Calculated properties

Formula	Space group	Theory	Volume [A^3/atom]	experiment
AgYTe₂	P4̄2₁m	r2SCANh	29.9	-
IrAsS	Pca21	r²SCAN	16.4	-
Nb₄SiS₈F₃	R3m	vdW-DF3-opt2	20.6	-
InCsSe	Cmcm	r²SCAN	36.7	-
SnCd₈Mg₇Si₁₆P₃₂	P2	r2SCANh	21.1	-
Al₂TaGe	I4/mmm	r²SCAN	15.7	-
AgAlSiS4	I-4	HSE	21.7	-
GaSi3Sb	Cc	r2SCAN+rVV10	23.1	-
Cs2PtSe2	Immm	r2SCAN+rVV10	31.6	-
Ta₂TiCO₂	Pm	r²SCAN	11.3	-
Ta₅C₄H	I4/m	r²SCAN	10.9	-
ordered Cs₀.₅Rb₀.₅InSbTe	P1̄	r2SCAN+rVV10	39.9	-
RuZr₂ThBa₂₄O₃₂	P4/mmm	r²SCAN	21.1	-
Ca2Pd6B	Fm-3m	r²SCAN	15.9	-
Al₆In₂MgAs₈Te	Cmc2₁	r²SCAN	25.0	-
CaLi₂SiO₄	I4̄2m	r2SCAN+rVV10	10.1	volume = 10.33 Å³/atom (diffraction)
A15 Ta₃Ge	-	GGA-PBEsol	16.8	-
Cd₄NO₃F₇	Cm	HSE06+D3	12.7	-
Sr₂KPCl₂	P6₃/mmc	r²SCAN	30.7	-
Tl2In3Re5O20	C2/m	r²SCAN	17.8	-
Hf₂LaNaO₆	Pmn2₁	r²SCAN	13.2	-
CuMgHfNb7O21	P1	r²SCAN	11.1	-
Mo9O23F8	Cm	r2SCAN+U+rVV10	13.3	-
Cs2TeO4	Pnma	r²SCAN	23.9	-
Ti₄Ge₇MoF₃₂	Pm	r2SCAN+U+rVV10	14.8	-
Sn₂CuAs₃	I4̄m2	r2SCAN+rVV10	25.5	-
LaBN₂	R3̄c	HSE	12.9	LaBN2 (P-1): volume = 12.64 Å³/atom (diffraction)
Ti2WO	P4/nmm	r²SCAN	13.0	-
Mg₂YGd₂Si₃O₁₁N	I4̄	r²SCAN	11.2	-
W₂N₃	Cm	r²SCAN	10.9	-
SiP	P6₃/mmc	HSE	22.7	SiP (Cmc21): volume = 20.64 Å³/atom (293 K, diffraction)
CuScS2	C2/m	r²SCAN	18.2	CuScS2 (P3m1): volume = 18.40 Å³/atom (diffraction)